DFT results

[r²SCAN] ZrNiIrAl (F-43m): energy of formation = -0.81 eV/atom
[r²SCAN] MgPdAuIn (F4̄3m): energy of formation = -0.56 eV/atom
[r2SCAN+rVV10] osmium oxide pentafluoride (Pna2₁): energy of formation = -1.78 eV/atom
[r²SCAN] Ni₈PtB₂ (C2/m): energy of formation = -0.11 eV/atom
[r2SCAN+rVV10] K₂TlUS₄ (P2/m): energy of formation = -1.39 eV/atom
[r²SCAN] Cu3Au-type CrPt₃: energy of formation = -0.34 eV/atom
[r²SCAN] HfZrPd₂Cu₂In₂ (P4̄m2): energy of formation = -0.51 eV/atom
[r²SCAN] SrAu₂In₃ (C2/m): energy of formation = -0.55 eV/atom
[r2SCAN+rVV10] BaSrPdGa (R3m): energy of formation = -0.53 eV/atom
[r²SCAN] Lu₂Au₂In (P4/mbm): energy of formation = -0.87 eV/atom
[r²SCAN] TaRhGe (P6̄m2): energy of formation = -0.53 eV/atom
[r²SCAN] AgZn₂WO₆ (P2₁/c): energy of formation = -1.54 eV/atom
[r2SCAN+U] iron(II) molybdate (P2₁/c): energy of formation = -1.83 eV/atom; vs experiment: FeMoO4 (C2/m): formation enthalpy = -1060 kJ/mol, or -1.831 eV/atom (298 K, Kubaschewski's thermochemical tables)
[r²SCAN] Mn4Pt15Al (P4/mmm): energy of formation = -0.55 eV/atom
[r²SCAN] MgPd₈Te₂ (C2/m): energy of formation = -0.37 eV/atom
[r2SCAN+U] MgNiCo₃O₈ (R3̄m): energy of formation = -1.27 eV/atom